compound, space group, case, observed, method, remark, result
tetragonal ordered W0.75Mo0.25O3, #123, uniaxial strain ∥ [001]: -2%, -, SevenNet-l3i5 (machine-learned potential), -, volume per atom 14.1 Å³/atom
rock-salt InSe, Fm-3m, -, InSe (phase not stated): formation enthalpy -28 kcal/mol (298 K), r2SCAN+D3(BJ), doubtful: it includes the strain energy of another functional's geometry, formation enthalpy -0.56 eV per atom
tetragonal Pb2TiNbO6, #123, at 10 GPa, -, DFT-PBEsol, -, unit-cell edge length a 3.923 Å; unit-cell parameter c 7.834 Å; density ρ 8.971 g/cm3; average nearest-neighbor distance 2.097 Å; distance from oxygen to the closest atom in its first coordination shell 1.936 Å; maximum first-shell bond length around oxygen 1.981 Å
tetragonal ferrous chloride, #136, -, "FeCl2 (R-3m): ordered moment 4.2 μB (for Fe, 4.2 K)", DFT-PBEsol, not the ground state, density of states within about 0.2 eV of the Fermi energy 1.218 states/eV per atom; spin polarisation in the vicinity of the Fermi level -100 %; maximum site-projected spin moment 3.431 μB
tetragonal ZrAgZnC2, #119, -, -, DFT-PBEsol, -, formation enthalpy 0.58 eV per atom
orthorhombic GeSi2O6, #21, uniaxial strain ∥ [100]: -1%, -, MACE-MPA-0 (machine-learned potential), -, volume per atom 14.8 Å³/atom
hexagonal zirconium nitride, #194, -, -, DFT-r2SCAN, -, density of states within about 0.2 eV of the Fermi energy 0.265 states/eV per atom
Sc4HfZrO10, Amm2, -1.5% biaxial strain in the (001) plane, -, DFT-PBEsol, doubtful: the differences between the cells may be largely numerical noise or rounding, average electron effective mass 2.30 m0
SnSi4C5, P3m1, +1.5% biaxial strain in the (11-20) plane, -, MACE-MPA-0+D3(BJ) (machine-learned potential), -, wavenumber of the lowest-lying optical phonon at the Brillouin zone centre (negative if imaginary) 93.75 cm⁻¹
MgTaO3, Pm-3m, -, -, DFT-PBEsol, -, formation enthalpy -2.33 eV per atom
molybdenum, -, -, volume 15.59 Å³/atom (diffraction), LAK, -, volume per atom 16.4 Å³/atom
monoclinic GeSi2N4, #6, "under biaxial strain of +3% in the (001) plane, other dimensions fixed", -, GFN1-xTB (tight binding), -, calculated band gap 3.25 eV
h-boron nitride, -, uniaxial strain ∥ [11-20]: +1%, unstrained BN (P63/mmc): volume 9.04 Å³/atom (diffraction), rev-vdW-DF2, -, volume per atom 9.1 Å³/atom
monoclinic Pt2LiAg3H4, #5, -, -, DFT-PBEsol, -, formation enthalpy -0.06 eV per atom
orthorhombic Pt3HgO6, #65, -, -, DFT-PBEsol, -, formation enthalpy -0.60 eV per atom
tetragonal BaCaHf2O6, #123, -, -, DFT-PBEsol, -, formation enthalpy -3.42 eV per atom
tetragonal Mn3Fe3GaGe, #99, +0.75% (001) biaxial strain, -, DFT-PBEsol, -, net magnetic moment μ 1.50 μ_B/atom
hexagonal ordered Ge0.5Si0.5O2, #187, -, -, PW91, -, calculated band gap 3.44 eV
B3Bi3N8, P-6, -, -, DFT-PBEsol, -, "density ρ 7.949 g/cm3; average nearest-neighbor distance 1.734 Å; unit-cell edge length a 7.751 Å; unit-cell parameter c 3.097 Å; ⟨dNN⟩ (Bi site, 4-fold coordination) 2.159 Å"
monoclinic SnGe4SeTe4, #8, -, -, DFT-PBEsol, doubtful: the gap is so narrow that the bands may be inverted, harmonic mean of the directional hole effective masses 0.095 m0
Pb2ZrSnO6, I4/m, -, -, optB88-vdW, -, harmonic mean of the directional hole effective masses 0.866 m0
BaPbZrHfO6, I-4, -, -, DFT-r2SCAN, -, calculated minimum direct band gap 3.990 eV
hexagonal WPtGe, #189, -, -, DFT-PBE, -, calculated band gap 0.00 eV
tetragonal Al3NAs2, #119, -, -, DFT-PBE, -, density ρ 3.728 g/cm3; average nearest-neighbor distance 2.232 Å; unit-cell edge length a 3.762 Å; unit-cell parameter c 15.41 Å; avg. 1NN shell distance (Al site) 2.232 Å
trigonal ScYAlN3, #156, -, -, DFT-PBE, -, calculated minimum direct band gap 1.441 eV
orthorhombic BaAg2ZrTe4, #35, uniaxial strain ∥ [100]: +3%, -, DFT-r2SCAN, -, volume per atom 35.4 Å³/atom
monoclinic InAlGa2S6, #8, uniaxial strain ∥ [010]: +0.75%, -, HSE06@PBE, -, calculated minimum direct band gap 2.585 eV
Sc2MnSiN4, P-6m2, -, -, PET-OMat-S (machine-learned potential), -, wavenumber of the lowest-lying optical phonon at the Brillouin zone centre (negative if imaginary) 79.98 cm⁻¹
hexagonal RhPtCu6, #187, -2% (10-10) biaxial strain, -, DFT-PBEsol, -, calculated band gap 0.00 eV
tetragonal CaAl2HfO6, #121, -, -, DFT-PBEsol, -, average electron effective mass 1.03 m0
Hf2Nb2MoC5, R-3m, -, -, r2SCAN+rVV10, -, volume per atom 11.5 Å³/atom
orthorhombic MoGa2B2, #44, -, -, DFT-PBE, -, "density ρ 6.682 g/cm3; average nearest-neighbor distance 2.040 Å; unit-cell edge length a 3.241 Å; length of lattice vector b 7.045 Å; unit-cell parameter c 5.595 Å; ⟨dNN⟩ (Mo site, 10-fold coordination) 2.531 Å"